PBEsol+D3(BJ) predicts that orthorhombic SiS2 (Ibam) (-1.5% uniaxial strain along [100]) (remark: doubtful: it relaxed to a cell whose proportions differ from the given one's by over 8%) has a total energy per atom referenced to zero strain of 0.128 meV per atom and a stress along the uniaxial loading direction (positive for tension) of -0.073 GPa. PBEsol gives Pt2SSe (P-4m2, #115) (remark: without LO-TO splitting) a maximum zone-center phonon frequency (no LO-TO splitting) of 432 cm⁻¹. r2SCAN gives MgZn2S3 (P3m1) (+0.5% biaxial strain in the (0001) plane) an ε_⊥ (normal to the (0001) plane) of -0.339 %. r2SCAN predicts that BaBiMg2Sb (P3m1, #156) has a cell volume per atom of 33 Å³ per atom. HSE06 gives gallium phosphate (I-4, #82) (+1% uniaxial strain along [110]) a c of 7.423 Å, a ρ of 2.931 g/cm³, a mean nearest-neighbour distance of 1.575 Å, a minimum first-shell coordination distance d_min of Ga of 1.819 Å, a longest Ga–neighbour distance in the first coordination sphere of 1.819 Å and a mean lateral strain ε_lat of -0.161 %. When unstrained GaPO4 (trigonal, P3121) is measured, the density is 3.567 g/cm³. r2SCAN predicts that AgHf2Pd3 (P4mm, #99) (+1% uniaxial strain along [001]) has a mean lateral strain ε_lat of -0.310 %. r2SCAN+D3(BJ) gives rhombohedral tungsten disulfide (at 3 GPa) a cell volume per atom of 17 Å³ per atom. Experiment gives WS2 (R3m) at ambient pressure a volume of 17.74 Å³/atom (diffraction). PBEsol predicts that CdMg3Se2Te2 (R3m, #160) has an orientationally averaged effective hole mass (harmonic average) of 0.376 mₑ, a polycrystalline shear modulus in the Voigt-Reuss-Hill approximation of 13.36 GPa, a VRH Young's modulus of 36.23 GPa, a c11 of 63.53 GPa and a c12 of 32.29 GPa. LDA predicts that OsV2 (P-3m1, #164) has a cell volume per atom of 13 Å³ per atom. HSE06 predicts that AlPO4 (P21) (-1.2% biaxial strain in the (001) plane) has a lowest zone-center optical phonon frequency (negative if imaginary) of 45.14 cm⁻¹. PET-OMat-S (machine-learned potential) predicts that CoSbSn (F-43m, #216) has a v_L (polycrystal) of 3.835 km/s, a polycrystalline transverse sound velocity of 1.736 km/s and a Θ_D (elastic) of 213.6 K. mBEEF predicts that CdMgS2 (R3m, #160) (+1.5% biaxial strain in the (0001) plane) has a total energy per atom referenced to zero strain of 3.127 meV per atom and a mean biaxial stress (tension positive) of 1.639 GPa.